{"compound": "intermetallic V6MnGa", "space_group": "Pm-3", "method": "r²SCAN, Reuss's bound at 300 K", "bulk modulus (Reuss bound) at 300 K calculated with r²SCAN [GPa]": 159.7}
{"compound": "CaTi2O5", "space_group": "Pbam", "method": "r²SCAN+rVV10", "heat of formation [eV/atom]": -3.5}
{"compound": "Ba2Cu3VS6 (barium copper vanadium sulfide)", "space_group": "C2/c", "method": "r²SCAN+rVV10", "magnetic moment [Bohr magnetons per atom]": 0.0}
{"compound": "Cd2ZnTe3 (cadmium zinc telluride)", "space_group": "Cc", "method": "AMSET without the carriers' screening of phonons (r²SCAN's bands fitted to HSE06's, with spin-orbit coupling)", "Fröhlich scattering fraction for holes in the impurity-free crystal at 300 K [%]": 96, "AMSET p-type PF_best/PF_worst at 300 K and the optimal doping for the best axis": 1.0, "maximum p-type power factor along the best axis at 300 K from AMSET [μW/(cm K²)]": 7.6, "AMSET-predicted p-type electrical conductivity at a carrier density of 10¹⁹ cm⁻³ and T = 300 K [S/cm]": 71, "hole mobility at p = 10¹⁹ cm⁻³ and 300 K (AMSET) [cm² V⁻¹ s⁻¹]": 44}
{"compound": "(10-1)-oriented bismuth nickel manganese oxide surface", "space_group": "P2_1/c", "method": "r²SCAN+rVV10", "IP [eV]": 5.3}
{"compound": "CaMo5O8 (calcium molybdenum oxide)", "space_group": "P2_1/c", "method": "DFT (r2SCAN)", "volume [Å³/atom]": 11}
{"compound": "Bi2InTe4 (bismuth indium telluride)", "space_group": "R-3m", "method": "r²SCAN+rVV10", "volume [Å³/atom]": 33}
{"compound": "HoBr2F", "space_group": "Cmcm", "method": "hybrid DFT (HSE06)", "remark": "4f levels left out", "calculated minimum direct energy gap [eV]": 5.90}
{"compound": "CaRuO4 (calcium ruthenium oxide)", "space_group": "P2/c", "method": "DFT (r2SCAN)", "volumetric mass density [g/cc]": 4.65, "decomposition energy ΔEd (compound minus competing phases) [meV atom⁻¹]": 24, "cohesive energy [eV/atom]": 5.07}
{"compound": "DyRu2Si2 (dysprosium ruthenium silicide)", "space_group": "I4/mmm", "system": "(001)-oriented surface", "method": "DFT (r2SCAN)", "surface energy σ [J/m2]": 1.6}
{"compound": "(0001)-oriented BiGaTeO6 surface", "space_group": "P312", "method": "DFT (r2SCAN)", "remark": "may be polar", "surface energy σ [J/m2]": 2.2}
{"compound": "(10-1)-oriented intermetallic NaAu4Ga2 surface", "space_group": "P2_1/c", "method": "DFT (r2SCAN)", "surface energy σ [J/m2]": 0.7}
{"compound": "CaZn2P2 (calcium zinc phosphide)", "space_group": "P-3m1", "method": "G0W0 with spin-orbit coupling", "calculated energy band gap [eV]": 1.7}
{"compound": "AlVO3 (aluminum vanadium oxide)", "space_group": "R-3", "system": "temperature: 300", "method": "Boltzmann equation in PET-OMat, on a structure that the potential relaxed and DFT didn't", "remark": "without scattering by spins", "average κL at 300 K (MLIP, BTE) [W m⁻¹ K⁻¹]": 17.14, "κL along the highest-κL direction (BTE, MLIP, 300 K) [W m⁻¹ K⁻¹]": 19.18, "lowest directional lattice thermal conductivity at 300 K from the Boltzmann transport equation with a machine-learning interatomic potential [W m⁻¹ K⁻¹]": 16.12, "ratio of largest to smallest principal lattice thermal conductivity at 300 K from the phonon Boltzmann equation with a machine-learnt potential": 1.19, "direction-averaged LTC in the isotopically pure limit at 300 K (MLP-based phonon BTE) [W m⁻¹ K⁻¹]": 17.15, "MLIP lattice thermal conductivity in the a direction at 300 K from the phonon BTE [W m⁻¹ K⁻¹]": 16.12}
{"compound": "chromium monouranate", "space_group": "Pbcn", "method": "r²SCAN+U", "volume [Å³/atom]": 12, "experiment": "volume 12.09 Å³/atom (diffraction)"}
{"compound": "intermetallic Pd3Ag6Au2", "space_group": "P-1", "method": "DFT (r2SCAN)", "shear modulus [GPa]": 38, "Young's modulus (Y) [GPa]": 104}
{"compound": "Ba2Bi2O2Te3", "space_group": "C2/m", "system": "gap: HSE06, wavelength: 1550, thickness: 500", "method": "r²SCAN with independent particles and HSE06's gap, at long wavelengths", "zero-frequency IPA refractive index n(0)": 3.26, "IPA birefringence Δn(0) in the static limit": 1.259}
{"compound": "Mn7GeN2", "space_group": "P4/mmm", "method": "DFT (r2SCAN)", "shear modulus [GPa]": 65, "Young's modulus (Y) [GPa]": 163}
{"compound": "InSiSe3", "space_group": "R-3", "method": "derived from perturbation theory for the dielectric response (r²SCAN)", "refractive index for light polarised along the slowest principal axis": 2.94, "average In BEC [e]": 3.43}
{"compound": "distrontium cerium oxide", "space_group": "Pbam", "method": "DFT (r2SCAN)", "calculated minimum direct energy gap [eV]": 2.65}
{"compound": "rhombohedral lead niobate", "space_group": "R3m", "method": "DFT (r2SCAN)", "volume [Å³/atom]": 14, "experiment": "volume 13.62 Å³/atom (diffraction)"}
{"compound": "CuMg4O2(AsO4)2", "space_group": "P-1", "method": "r²SCAN+U", "Λ50 (r2SCAN+U phonon BTE, 300 K) [nm]": 55.6, "4-phonon to total scattering rate ratio τ_4ph⁻¹/τ_tot⁻¹ for heat-carrying modes (phonon BTE, r2SCAN+U, 300 K) [%]": 6.2}
{"compound": "crichtonite-type BaMn3Ti18O38", "method": "r²SCAN+U", "heat of formation [eV/atom]": -3.2}
{"compound": "LaCu3S3 (lanthanum copper sulfide)", "space_group": "R-3", "system": "(11-23)-oriented surface", "method": "DFT (r2SCAN)", "surface energy σ [J/m2]": 0.4}
{"compound": "La2SnO5 (lanthanum tin oxide)", "space_group": "Pnma", "system": "temperature: 300", "method": "DFT (r2SCAN)", "max. principal κL (300 K, BTE, r2SCAN) [W m⁻¹ K⁻¹]": 7.10, "direction-averaged phonon thermal conductivity of the isotopically pure crystal at 300 K from the Boltzmann transport equation with r2SCAN [W m⁻¹ K⁻¹]": 4.63, "four-phonon (4ph) share of scattering among the phonons responsible for heat transport at 300 K from the Peierls–Boltzmann equation in r2SCAN [%]": 10.1, "mean free path above which phonons carry half of the heat at 300 K (Boltzmann transport, r²SCAN) [nm]": 61.8, "κL along a at 300 K (BTE, r2SCAN) [W m⁻¹ K⁻¹]": 3.60, "phonon thermal conductivity along b at 300 K from r²SCAN Boltzmann transport calculations [W m⁻¹ K⁻¹]": 7.10}
{"compound": "Tl2HgSnTe4 (thallium mercury tin telluride)", "space_group": "I-42m", "method": "hybrid DFT (HSE06)", "calculated energy band gap [eV]": 0.7}
{"compound": "tin sesquiselenide", "space_group": "Pnma", "method": "AMSET without the carriers' screening of phonons (r²SCAN's bands fitted to HSE06's, with spin-orbit coupling)", "AMSET-calculated electron mobility μe at 600 K [cm² V⁻¹ s⁻¹]": 24, "maximum n-type power factor at 600 K (AMSET) [μW/(cm K²)]": 22.8, "Seebeck coefficient calculated with AMSET at 600 K and an electron concentration of 10¹⁹ cm⁻³ [μV/K]": -419, "peak n-type ZT at 600 K with an assumed lattice thermal conductivity": 0.87, "electron mobility μe at 600 K along the second-highest-mobility axis (AMSET) [cm² V⁻¹ s⁻¹]": 16, "electron POP scattering rate at 600 K (undoped crystal) [per ps]": 138.9}
{"compound": "Gd2NiAs2 (gadolinium nickel arsenide)", "space_group": "P6_3/mmc", "method": "DFT-PBEsol", "remark": "the magnetic order is undecided", "magnetic moment [Bohr magnetons per atom]": 2.8}
{"compound": "CdPo", "space_group": "F-43m", "method": "DFT (r2SCAN)", "shear modulus [GPa]": 11, "Young's modulus (Y) [GPa]": 31}
{"compound": "TlCu4Se3", "space_group": "P4/mmm", "method": "DFT (r2SCAN)", "electron-phonon resistivity at 300 K [μΩ-cm]": 67}
{"compound": "SnSb2Te4", "space_group": "R-3m", "method": "DFT (r2SCAN)", "volume [Å³/atom]": 34, "experiment": "volume 31.94 Å³/atom (diffraction)"}
{"compound": "Ba2ZnS3", "space_group": "Pnma", "method": "DFT (r2SCAN)", "volume [Å³/atom]": 27, "experiment": "volume 26.74 Å³/atom (diffraction)"}